Simulation summary

Crystal & Symmetry & Case & experiment & Functional & Remark & Result \\
\hline
Hf3Rh2AuAl3 & P-62m & - & - & SevenNet-0 (machine-learned potential) & doubtful: it relaxed to a cell whose proportions differ from the given one's by over 8%; without LO-TO splitting & highest zone-center phonon frequency 285 cm-1 \\
Pu2Rh2In & P4/mbm & +4.5% shear strain between [110] and [001] & - & PBEsol & - & density of states within about 0.2 eV of the Fermi level 2.694 states/eV per atom; spin polarisation near the Fermi level 82.53 %; largest spin moment on one atom 4.571 μB; energy relative to the unstrained cell 4.225 meV/atom; shear stress 1.530 GPa \\
Zr2RuGe2 & P4/mbm & -0.5% [110] uniaxial strain & - & r²SCAN & - & lattice constant a 6.460 Å; lattice constant c 4.176 Å; density 8.170 g/cm³; mean distance to the nearest neighbour 2.586 Å; shortest distance from Zr to its first shell of neighbours 2.709 Å; longest distance from Zr to its first shell of neighbours 3.384 Å \\
KLuO2 & P63/mmc & under 10 GPa pressure & - & HSE06 & - & volume 14.1 Å³/atom \\
Fe5Co6In & Immm & +1.6% (001) biaxial strain, out-of-plane dimension fixed & - & HSE06 & - & density of states within about 0.4 eV of the Fermi level 0.186 states/eV per atom; spin polarisation near the Fermi level 24.22 %; largest spin moment on one atom 3.277 μB \\
SnHg3Se4 & I-42m & -1% uniaxial strain along [100] & - & r²SCAN & - & energy relative to the unstrained cell 0.095 meV/atom; uniaxial stress, positive in tension -0.097 GPa \\
BaIr2Ga5 & Immm & - & - & MACE-MPA-0 (machine-learned potential) & - & bulk modulus 41 GPa \\
Ti2Sn3S5Se5 & Cm & - & - & rev-vdW-DF2 & - & formation energy -0.74 eV/atom \\
MgGeO3 & P21/m & -1.5% uniaxial strain along [010] & unstrained MgGeO3 (C2/c): volume = 10.88 Å³/atom (293 K, diffraction) & MACE-MPA-0+D3(BJ) (machine-learned potential) & - & volume 12.1 Å³/atom \\
SrReTeO6 & P312 & - & - & HSE06 & doubtful: the run may have ended in a false, metastable or unconverged electronic or spin state & density of states within about 0.2 eV of the Fermi level 0.115 states/eV per atom; spin polarisation near the Fermi level 100 % \\
Sr2PI & R-3m & keeping the Sr2AsI lattice & - & RS-DDH & - & calculated smallest direct gap 3.029 eV \\
FeIr2Ge & Fm-3m & - & - & SevenNet-0 (machine-learned potential) & without LO-TO splitting & highest zone-center phonon frequency 196 cm-1 \\